| Crystal | Space group | measured | Functional | Cell volume per atom [Å³ per atom] |
|---|---|---|---|---|
| BeCN2 | Pbcm | - | r2SCAN+rVV10 | 9 |
| Mg2Zn11 | Pm-3 | volume 16.04 Å³/atom (diffraction) | r2SCAN meta-GGA | 15 |
| Hf4MoC3N2 | R-3m | - | r2SCAN meta-GGA | 12 |
| ScMo2CN2 | P63/mmc | - | r2SCAN meta-GGA | 10 |
| PaON | P4/nmm | - | r2SCAN meta-GGA | 13 |
| TiPt8 | I4/mmm | volume 14.96 Å³/atom (diffraction) | r2SCAN meta-GGA | 15 |
| EuRu2Ga2B | P4/mmm | - | r2SCAN meta-GGA | 16 |
| rocksalt SrSe | Fm-3m | volume 30.23 Å³/atom (diffraction) | r2SCAN meta-GGA | 31 |